DFT results

## Cd$_{3}$Te$_{2}$S in Cc, #9
r²SCAN results
computed band gap: 1.10 eV

## CuBe2GaS4 in I-4
r²SCAN results
computed band gap: 2.48 eV

## InGa$_{3}$O$_{6}$ in P-1, #2
r²SCAN results
computed band gap: 2.64 eV
observed: In0.5Ga1.5O3 (alloy, monoclinic beta-Ga2O3 type (dominant), C2/m): band gap 4.55 eV (film)

## Ni in Fm-3m, #225, no spin
r²SCAN results
computed band gap: 0.00 eV
observed: Ni (Fm-3m): band gap 0 eV (a metal, no gap)

## La$_{2}$Si$_{2}$O$_{7}$ in P2$_{1}$/c, #14
DD-RSH-CAM with spin-orbit coupling results
computed band gap: 8.18 eV

## Zr$_{4}$Co$_{2}$In$_{5}$ in P2/m, #10
r²SCAN results
computed band gap: 0.00 eV

## SrGeSe$_{2}$ in Pmc2$_{1}$, #26
HSE results
computed band gap: 1.17 eV

## CoZn3 in P63/mmc
r²SCAN results
computed band gap: 0.00 eV

## β-NaFeO2-type ZnGeN$_{2}$
an optimally tuned hybrid with spin-orbit coupling results
computed band gap: 3.58 eV
observed: band gap 3.3 eV (orthorhombic)

## SrGa$_{2}$As$_{2}$O$_{7}$ in Pnma, #62
r²SCAN results
computed band gap: 3.60 eV

## Be$_{2}$Pb$_{2}$AsP$_{3}$ in C2, #5
G0W0 with spin-orbit coupling results
computed band gap: 0.61 eV

## AlTaO$_{4}$ in C2/m, #12
an optimally tuned hybrid with spin-orbit coupling results
computed band gap: 6.84 eV

## YZr4N4 in I4/m
r²SCAN results
computed band gap: 0.00 eV

## KNbF6 in P42/mcm
r²SCAN results
computed band gap: 6.12 eV

## MAB phase Mn$_{2}$AlB$_{2}$
r2SCAN+rVV10 results
computed band gap: 0.00 eV
observed: band gap 0 eV (metallic, no gap)

## BiNbO$_{4}$ in Pnna, #52
r²SCAN results
computed band gap: 3.47 eV
observed: optical gap 3.08 eV (at an unstated temperature, by diffuse reflectance, on a polycrystal)

## rock-salt ZnO in Fm-3m
DD-RSH-CAM with spin-orbit coupling results
computed band gap: 3.94 eV
observed: ZnO (P63mc): band gap 3.28 eV (powder, 300 K, photoluminescence)

## LiSnSe$_{2}$ in P-1, #2
HSE results
computed band gap: 1.96 eV

## Cd$_{5}$SeS$_{4}$ in I-4, #82
r²SCAN results
computed band gap: 1.43 eV

## Ni$_{6}$GaTe$_{2}$ in I4mm, #107
r²SCAN results
computed band gap: 0.00 eV

## Sr2YTaO6 in P21/c
HSE results
computed band gap: 5.50 eV
observed: optical gap 4.7 eV (at room temperature, from the onset of optical absorption)

## Ga4GeSb2Se in I-42m
HSE results
computed band gap: 0.72 eV

## 2H-SiC in P63mc
r²SCAN results
computed band gap: 2.65 eV
observed: band gap 3.2 eV (2H)

## BaZnAsF in P4/nmm
evGW0 results
computed band gap: 1.42 eV

## InNbO$_{3}$ in Fd-3m, #227
r²SCAN results
computed band gap: 0.00 eV

## Y$_{3}$HgTe$_{2}$ in P-3m1, #164
r2SCAN+rVV10 results
computed band gap: 0.00 eV

## Y$_{3}$CrC$_{3}$ in Cmcm, #63
r²SCAN results
computed band gap: 0.00 eV

## Zn$_{4}$SeS$_{3}$ in R3m, #160
HSE results
computed band gap: 2.72 eV

## Li$_{2}$AlF$_{5}$ in Cmcm, #63
GW (G0W0@r2SCAN) results
computed band gap: 13.23 eV

## Cu$_{2}$BeGeSe$_{4}$ in I-4, #82
r2SCAN+rVV10 results
computed band gap: 0.62 eV

## hexagonal NbSi$_{2}$
r²SCAN results
computed band gap: 0.00 eV
observed: band gap 0 eV (a metal, no gap)

## AsSe$_{2}$ in C2, #5
HSE results
computed band gap: 1.81 eV